Computed values

Compound & Symmetry & Case & Functional & Remark & Result & experimental value \\
\hline
CuMgSe2 & R3m & -2% uniaxial strain along [0001] & r²SCAN & - & electronic DOS in a window of about ±0.2 eV centered on the Fermi energy 0.601 states/eV per atom; average Fermi velocity 3.545 10⁵ m/s & - \\
Pb2BiVO6 & P4/mmm & at 6 GPa & PBEsol & not the ground state & lattice parameter a 4.094 Å; unit-cell edge length c 8.011 Å; D_calc 9.527 g/cm³; mean NN distance 2.097 Å; minimum first-shell distance around Bi 2.047 Å; distance from bismuth to the furthest atom in its first coordination sphere 2.212 Å & - \\
GaO3Sc & R32, No. 155 & - & LDA & doubtful: it includes the strain energy of another functional's geometry & enthalpy of formation -3.1 eV/atom & - \\
Co2IrNi & P3m1, No. 156 & - & PBE & - & electronic DOS in a window of about ±0.2 eV centered on the Fermi energy 1.282 states/eV per atom; average Fermi velocity 2.578 10⁵ m/s; spin polarisation near the Fermi level -26.24 %; largest single-site spin moment (m_max) 1.754 μB; directionally averaged bare plasma frequency 5.476 eV; ab-plane unscreened plasma frequency 6.163 eV & - \\
monoclinic Ba2BiO6Ta & - & - & PBEsol & - & Debye temperature (elastic) 316.4 K & - \\
GeO6Si2 & C222, No. 21 & under biaxial strain of +3% in the (001) plane & PBE & - & electron band mass 0.54 m0 & - \\
CdHgMgTe3 & P3m1, No. 156 & - & PET-OMAD-S (machine-learned potential) & without LO-TO splitting & highest phonon wavenumber at q = 0 (without LO–TO splitting) 246 1/cm & - \\
Mg3O6SnZn2 & Cm, No. 8 & - & MACE-MPA-0 (machine-learned potential) & - & enthalpy of formation -2.1 eV/atom & - \\
LiInTi2O6 & R3 & - & PBEsol & doubtful & harmonic mean of the directional hole effective masses 1.566 m0 & - \\
dicopper antimonide & P4/nmm, No. 129 & - & vdW-DF-cx & - & electronic DOS in a window of about ±0.2 eV centered on the Fermi energy 0.286 states/eV per atom & - \\
MgO4Zn3 & Amm2, No. 38 & -2.4% [010] uniaxial strain & vdW-DF-cx & - & strain energy 2.132 meV/atom; uniaxial normal stress (compression negative) -2.404 GPa & - \\
Ge3N8Si3 & R3, No. 146 & +0.75% [0001] uniaxial strain & PBE & - & strain energy 0.709 meV/atom; uniaxial normal stress (compression negative) 3.019 GPa & - \\
SnSiC2 & P3m1 & - & PBE & - & mean atomic volume 13 Å³/atom & - \\
wurtzite indium monoarsenide & - & - & PBE+D3 & without LO-TO splitting & highest phonon wavenumber at q = 0 (without LO–TO splitting) 209 1/cm & InAs (P63mc): highest zone-centre phonon = 217.2 cm⁻¹ (nanostructure, 78 K, Raman scattering) \\
lanthanum lutetium oxide & P3m1, No. 156 & +1.6% [0001] uniaxial strain & SevenNet-l3i5+D3(BJ) (machine-learned potential) & - & mean atomic volume 15 Å³/atom & - \\
MoO12Re2Te & P4mm, No. 99 & - & PBEsol & - & mean atomic volume 15 Å³/atom & - \\
As3Ga5P2 & Cm, No. 8 & +1.5% [100] uniaxial strain & GFN1-xTB (tight binding) & - & mean atomic volume 24 Å³/atom & - \\
ZrSi7C8 & P3m1 & on the lattice of GeSi7C8 & PBE & - & electron band mass 0.89 m0 & - \\
GaAlP2 & P3m1 & -1.2% biaxial strain in the (11-20) plane & LDA & doubtful & electron band mass 0.28 m0 & - \\
Lu2TaNbO8 & Immm & +1.2% uniaxial strain along [001] & PET-OMAD-S (machine-learned potential) & - & mean atomic volume 13 Å³/atom & - \\
IPdSb & Pca21, No. 29 & - & PBE+D3(BJ) & - & enthalpy of formation -0.3 eV/atom & - \\
CsCl-type titanium monoaluminide & - & - & PBE & - & enthalpy of formation -0.3 eV/atom & TiAl (P4/mmm): formation enthalpy = -75 kJ/mol (298 K) \\
CNTa2 & P-6m2, No. 187 & -1.2% [0001] uniaxial strain & PBE & - & softest optical mode frequency at q = 0 (negative if unstable) 127.9 1/cm & - \\
Ge2Hf2NiPt & P-4m2, No. 115 & under biaxial strain of -1% in the (001) plane & PBEsol & - & mean atomic volume 17 Å³/atom & - \\
AgCoCu2 & P4/mmm, No. 123 & at 7.5 GPa & PBEsol & - & magnetic moment per atom 0.4 μB/atom & - \\
AlAsGaSb & R3m, No. 160 & - & PBE & - & softest optical mode frequency at q = 0 (negative if unstable) 52.05 1/cm & - \\
Fe3O6S & R3, No. 146 & at 10 GPa & PBEsol & - & magnetic moment per atom 0.4 μB/atom & - \\
BiGaO3 & C2/m, No. 12 & - & PBEsol & - & electron band mass 0.55 m0 & - \\
CsNbO6W & Imma, No. 74 & biaxially strained by +4.5% in the (100) plane, cell otherwise fixed & LDA & - & electron band mass 0.86 m0 & - \\
FeCoNi2B2 & Fmm2 & - & RPBE & - & electronic DOS in a window of about ±0.2 eV centered on the Fermi energy 0.881 states/eV per atom; spin polarisation near the Fermi level -38.00 %; largest single-site spin moment (m_max) 1.990 μB & - \\
antifluorite dirubidium telluride & - & - & PBEsol & without LO-TO splitting & highest phonon wavenumber at q = 0 (without LO–TO splitting) 83 1/cm & - \\
cubic perovskite lead metastannate & - & - & GW (G0W0 from PBE) & - & calculated Eg^dir 3.280 eV & PbSnO3 (Fd-3m): band gap = 2.8 eV (powder, UV-vis diffuse reflectance) \\